{"formula": "CdAsP", "sg": "I2₁2₁2₁, No. 24", "xc": "r2SCAN", "shear modulus [GPa]": 25, "E [GPa]": 64}
{"formula": "Cu₄YCaSi₄", "sg": "P4/mmm, No. 123", "xc": "r2SCAN", "mass per unit volume [g/cm3]": 5.22, "E_compound − E_competing phases [meV per atom]": -2, "atomisation energy per atom [eV/atom]": 4.58, "density of states at the Fermi energy [per eV per atom]": 0.24}
{"formula": "Heusler InZrAu₂", "sg": "Fm3̄m, No. 225", "experimental value": "volume = 19.05 Å³/atom (diffraction)", "xc": "r2SCAN+rVV10", "average volume per atom [A^3/atom]": 19.1}
{"formula": "SnSc₂C", "sg": "P6₃/mmc, No. 194", "xc": "r2SCAN", "bulk elastic modulus [GPa]": 101}
{"formula": "Ag2ZnSiO4", "sg": "Pc", "xc": "HSE06", "net magnetization [μB per atom]": 0.00}
{"formula": "PbPt₁₇La₂₇", "sg": "P1, No. 1", "xc": "r2SCAN", "net magnetization [μB per atom]": 0.00}
{"formula": "(110)-oriented Heusler InAg₂Y surface", "xc": "r2SCAN", "γ_surf [J m⁻²]": 1.14}
{"formula": "Al₃OsTa₂", "sg": "P6₃/mmc, No. 194", "xc": "r2SCAN", "energy cost of the most favourable interchange of two atoms of different species [eV]": 0.33}
{"formula": "Ta₂Hf₂CN₃", "sg": "C2/m, No. 12", "case": "spin-restricted", "xc": "r2SCAN", "formation enthalpy [eV/atom]": -1.37}
{"formula": "(0001)-oriented TmHI₂ surface", "sg": "P6₃/mmc, No. 194", "xc": "HSE06, as a correction to r2SCAN+rVV10", "remark": "4f levels left out", "IP_HSE06 [eV]": 6.15, "electron affinity χ calculated with HSE06 [eV]": 2.50}
{"formula": "Mo₂FeTlO₈", "sg": "P3̄, No. 147", "xc": "r2SCAN+U+rVV10", "net magnetization [μB per atom]": 0.00}
{"formula": "AlZr₆N", "sg": "R3̄, No. 148", "xc": "r2SCAN", "bulk elastic modulus [GPa]": 112}
{"formula": "La-123", "sg": "Pmmm, No. 47", "xc": "r2SCAN+rVV10", "formation enthalpy [eV/atom]": -2.09}
{"formula": "Fe₂Ca₁₁N₁₀", "sg": "Cm, No. 8", "case": "interstitial H", "xc": "r2SCAN", "H binding energy (one added atom) [eV]": 0.83, "lattice volume expansion due to a single hydrogen interstitial [Å³]": -6.6, "ΔM_tot of the cell on adding one H atom [Bohr magnetons]": 1}
{"formula": "La₂I₃Cl₃", "sg": "P6̄, No. 174", "xc": "r2SCAN with spin-orbit coupling", "Rashba contribution to the spin texture at the conduction band edge (r2SCAN) [%]": 0.00, "valley splitting Δ_v of the valence band edge at the r²SCAN level [meV]": 0.000}
{"formula": "(113)-oriented NiNb₃Si₃ surface", "sg": "C2/m, No. 12", "case": "spin-restricted", "xc": "PBEsol", "work function Φ [eV]": 4.70}